First-principles data

- monoclinic Sr₂LuPaO₆ in P2₁/c: r2SCAN + spin-orbit coupling VB spin splitting 0.00 meV, spin-splitting parameter α of the valence band 0.00 eV Å, magnitude of the conduction-band spin splitting 0.00 meV, spin-splitting coefficient αCB 0.00 eV Å
- monoclinic Mg₈Zn₂Ga in C2/m: r²SCAN ε2 at 3 eV excluding the intraband (Drude) term 6.7, ε2 at 5 eV excluding the intraband (Drude) term 1.2
- hexagonal LaPdP in P6₃/mmc: r²SCAN La 5d electron count per atom (filled states) 2.0, occupied La 5d band center relative to the Fermi level -3.26 eV, La 4f electron count per atom (filled states) 0.2, occupied La 4f band center relative to the Fermi level -2.37 eV, Pd 4d electron count per atom (filled states) 9.2, occupied Pd 4d band center relative to the Fermi level -3.79 eV
- Co2Ir in C2/m: r²SCAN Co 3d partial density of states at the Fermi level per eV per Co atom 0.66, Ir 5d partial density of states at the Fermi level per eV per Ir atom 0.47
- TmAsSe in Pnma: r²SCAN Tm 5d electron count per atom (filled states) 2.0, As 4s electron count per atom (filled states) 1.7, occupied As 4s band center relative to the Fermi level -10.90 eV, As 4p electron count per atom (filled states) 3.4, Se 4p electron count per atom (filled states) 4.6, occupied Se 4p band center relative to the Fermi level -2.89 eV
- tetragonal MoRu₅Si₄ in P4/mmm: r²SCAN shear modulus 123 GPa, Young's modulus E 324 GPa, Poisson's ratio 0.31, ρ 9.28 g/cm^3, B 286 GPa, AU 0.55
- triclinic C₇H₁₄F₃O₃STe₂ in P1̄: r2SCAN+rVV10 C 2p electron count per atom (filled states) 2.9, occupied C 2p band center relative to the valence band maximum -5.13 eV, H 1s electron count per atom (filled states) 0.7, occupied H 1s band center relative to the valence band maximum -5.31 eV, O 2p electron count per atom (filled states) 4.8, occupied O 2p band center relative to the valence band maximum -4.00 eV
- trigonal Ti₄Co₂Pt₃ in P3̄m1: r2SCAN + spin-orbit coupling Co orbital magnetic moment (spin quantization axis along c) 0.042 Bohr magnetons, μ_orb of Co (spins ∥ a) 0.041 Bohr magnetons
- tetragonal CsMnSb in P4/nmm: r2SCAN+rVV10 maximum sphere-projected spin moment 4.28 Bohr magnetons; vs lab value: ordered moment 4.31 μB (powder, for Mn, 10 K, neutron diffraction)
- monoclinic La₃Pd₄Cu₂ in C2/m: r²SCAN reflectance (λ = 450 nm) 50 %, reflectance (λ = 550 nm) 50 %, reflectance (λ = 633 nm) 44 %, reflectance (λ = 650 nm) 43 %
- Zr3TaRu4 in R-3m: r²SCAN CIELAB lightness L* 76, color coordinate a* 1, CIELAB b* (+ yellow, − blue) 0.00, chroma C* 1
- tetragonal ScMgZr in P4/nmm: r²SCAN Drude plasma frequency 3.20 eV, RMS Fermi velocity 3.72 ×10⁵ m/s, ρ·λ 19.2 ×10⁻¹⁶ Ω m², plasma frequency along the direction where it is lowest 1.85 eV, maximum plasma frequency 3.69 eV, resistivity × MFP along the best axis 14.4 ×10⁻¹⁶ Ω m²
- tetragonal Ba₃Mn₂O₅F₂ in I4/mmm: HSE06 calculated Eg^dir 1.66 eV
- cubic Sr₃MgO in Pm3̄m: r2SCAN+rVV10 (remark: metallic, and in good metals electrons carry most of the heat) κe at room temperature (Wiedemann–Franz, r2SCAN) 17 W/m·K, K/μ 1.78, longitudinal elastic wave velocity (vl) 4.21 km s⁻¹, transverse acoustic velocity 2.38 km s⁻¹, average acoustic velocity 2.65 km s⁻¹, θD 255 K, amorphous limit of the lattice thermal conductivity 0.52 W/m·K
- orthorhombic Ti₂V₂Al₃ in Cmmm: r²SCAN absolute value of the nuclear quadrupole coupling constant of vanadium 1.21 MHz, maximum vanadium nuclear quadrupole resonance (NQR) frequency 0.255 MHz
- orthorhombic Ag₄Ga in Fdd2: r²SCAN ρλ along the worst axis 15.7 ×10⁻¹⁶ Ω m²